[SevenNet-l3i5 (machine-learned potential)] K3CuO2 (space group Ibam) (remark: without LO-TO splitting): highest-frequency Γ mode without LO–TO splitting = 504 cm^-1
[r2SCAN meta-GGA] BaPb2V6O18 (space group C2), +1.5% shear strain between [001] and [010] (remark: without LO-TO splitting): highest-frequency Γ mode without LO–TO splitting = 984 cm^-1
[PET-OMat-S (machine-learned potential)] PtNi5 (space group P-6m2), on the lattice of CoNi5 (remark: without LO-TO splitting): highest-frequency Γ mode without LO–TO splitting = 336 cm^-1
[PET-OMat-S (machine-learned potential)] Lu3SeP2 (space group Immm) (remark: without LO-TO splitting): highest-frequency Γ mode without LO–TO splitting = 310 cm^-1
[PET-MAD-S 1.6 (machine-learned potential)] Ag2HfCl6 (space group R-3) (remark: without LO-TO splitting): highest-frequency Γ mode without LO–TO splitting = 327 cm^-1
[GGA-PBEsol] Y2ScRh3Ni3In3 (space group Imm2), +0.5% biaxial strain in the (010) plane (remark: without LO-TO splitting): highest-frequency Γ mode without LO–TO splitting = 231 cm^-1
[GGA-PBEsol] Ca3La2 (space group R-3m) (remark: without LO-TO splitting): highest-frequency Γ mode without LO–TO splitting = 147 cm^-1
[GFN1-xTB (tight binding)] GeBi2Te4 (space group R-3m), +1.5% uniaxial strain along [1-100] (remark: without LO-TO splitting): highest-frequency Γ mode without LO–TO splitting = 178 cm^-1 [lab value: unstrained GeBi2Te4 (R-3m): highest zone-centre phonon = 152 cm⁻¹ (single crystal, 300 K, Raman scattering)]
[GGA-PBEsol] LiAgPbF6 (space group P312) (remark: without LO-TO splitting): highest-frequency Γ mode without LO–TO splitting = 446 cm^-1
[HSE06 hybrid DFT] Ta2NbRh (space group P4/mmm) (remark: without LO-TO splitting): highest-frequency Γ mode without LO–TO splitting = 249 cm^-1
[WC] wurtzite BP (space group P63mc), +0.75% biaxial strain in the (11-20) plane (remark: without LO-TO splitting): highest-frequency Γ mode without LO–TO splitting = 813 cm^-1 [lab value: unstrained BP (zinc blende, F-43m): highest zone-centre phonon = 794 cm⁻¹ (300 K, Raman scattering)]
[PET-OMat-S (machine-learned potential)] Ba4Pd4Te3Se (space group Imm2), +2% biaxial strain in the (010) plane (remark: without LO-TO splitting): highest-frequency Γ mode without LO–TO splitting = 131 cm^-1